DFT results

| Formula | Symmetry | Case | Theory | Remark | Result | experiment |
|---|---|---|---|---|---|---|
| Ba2ScTaO6 | P4/mmm | - | r2SCAN+D3(BJ)-ATM | - | formation energy from the elements -3.52 eV per atom | - |
| hexagonal actinium oxide | - | P = 8 GPa | PBEsol | - | mean atomic volume 16.6 Å³/atom | Ac2O3 (P-3m1) at ambient pressure: volume = 18.16 Å³/atom (diffraction) |
| Ag2CuSiTe4 | I-42m | +2% [001] uniaxial strain | LDA | - | D(E) averaged from about 0.2 eV below to about 0.2 eV above E_F 0.474 states/eV per atom | - |
| Ga3BSb4 | R3m | - | PET-OMat-S (machine-learned potential) | - | formation energy from the elements 0.11 eV per atom | - |
| MgAl4As4Se | R3m | - | GW (G0W0@r2SCAN) | - | calculated minimum direct band gap 2.842 eV | - |
| Y2AuPd | Fm-3m | keeping the Y2RhPd lattice | r2SCAN | - | λ_e-ph 0.571; 300 K electron mean free path 5.212 nm | - |
| VZn3 | Cmcm | - | TM | - | D(E) averaged from about 0.2 eV below to about 0.2 eV above E_F 0.520 states/eV per atom; DOS spin polarization near E_F -26.09 %; maximum site-projected spin moment 0.797 Bohr magnetons | - |
| barium aluminum tantalate | Fm-3m | +1% [001] uniaxial strain | r2SCAN | - | lowest optical-branch frequency at the BZ center (negative for an imaginary mode) 138.1 cm-1; lattice thermal conductivity (κ_xx + κ_yy + κ_zz)/3 at 300 K 8.113 W/(m K); phonon thermal conductivity κ_ph in the plane normal to c at 300 K 8.281 W/(m K); lattice thermal conductivity parallel to c (300 K) 7.776 W/(m K); average lattice thermal conductivity of the isotopically pure crystal at 300 K 8.143 W/(m K) | - |
| ordered In0.5Ga0.5SeI | Cm | (010) plane strained biaxially by -0.75% | HSE06+D3(BJ) | - | calculated energy gap 1.97 eV | - |
| LaMoO4 | C2/c | - | PBEsol | - | polycrystalline longitudinal sound velocity 5.903 km s⁻¹; transverse wave speed c_T in a polycrystalline solid 3.028 km s⁻¹; Debye characteristic temperature from elastic data 425.7 K | - |
| MgCdZn5Se7 | R3m | - | r2SCAN | without LO-TO splitting | ω_max(Γ) 329 cm-1 | - |
| magnesium orthotitanate | P-3m1 | - | SevenNet-l3i5 (machine-learned potential) | - | formation energy from the elements -2.81 eV per atom | Mg2TiO4 (Fd-3m): formation enthalpy = -2165 kJ/mol (298 K) |
| InGa5Bi6 | P3m1 | (0001) plane strained biaxially by -1% | PBEsol | - | strain energy 1.520 meV/atom; direction-averaged in-plane stress σ_ip (positive for tension) -0.792 GPa | - |
| Sr2CdSe2F2 | P-4m2 | - | GLLB-SC | doubtful | harmonic mean of the directional hole effective masses 0.845 m0 | - |
| Ti2MoCu | P4/mmm | - | WC | - | calculated energy gap 0.00 eV | - |
| β-NaS | P63/mmc | - | PBEsol | - | lowest optical-branch frequency at the BZ center (negative for an imaginary mode) 64.66 cm-1; lattice thermal conductivity (κ_xx + κ_yy + κ_zz)/3 at 300 K 1.627 W/(m K); phonon thermal conductivity κ_ph in the plane normal to c at 300 K 1.874 W/(m K); lattice thermal conductivity parallel to c (300 K) 1.134 W/(m K); average lattice thermal conductivity of the isotopically pure crystal at 300 K 1.629 W/(m K) | - |
| TaTi2Mo3Al2 | C2 | - | SevenNet-l3i5 (machine-learned potential) | - | lowest optical-branch frequency at the BZ center (negative for an imaginary mode) 100.9 cm-1 | - |
| Si3N2O3 | Cmcm | - | r2SCAN | doubtful: it relaxed to a cell whose proportions differ from the given one's by over 8%; without LO-TO splitting | ω_max(Γ) 1154 cm-1 | - |
| CsLiCdO2 | C2/m | - | PBEsol | - | lowest optical-branch frequency at the BZ center (negative for an imaginary mode) 42.20 cm-1; mean electronic dielectric constant ε_∞ 4.193; static refractive index n(0) averaged over directions 2.048 | - |
| GaAl3P3As | Pm | - | DD-RSH-CAM | - | calculated energy gap 2.23 eV | - |
| Rb2Ag2HfS4 | C222 | - | HISS+SOC | - | mean atomic volume 28.2 Å³/atom | - |
| ordered Cs0.5Rb0.5H | R3m | - | PBEsol | - | Debye characteristic temperature from elastic data 163.8 K | - |
| ordered Hg0.5Zn0.5S0.875Se0.125 | P3m1 | - | PET-OMat-S (machine-learned potential) | - | formation energy from the elements -0.43 eV per atom | - |
| Mg2RuSn | P63/mmc | - | vdW-DF-cx | doubtful: it includes the strain energy of another functional's geometry | formation energy from the elements -0.16 eV per atom | - |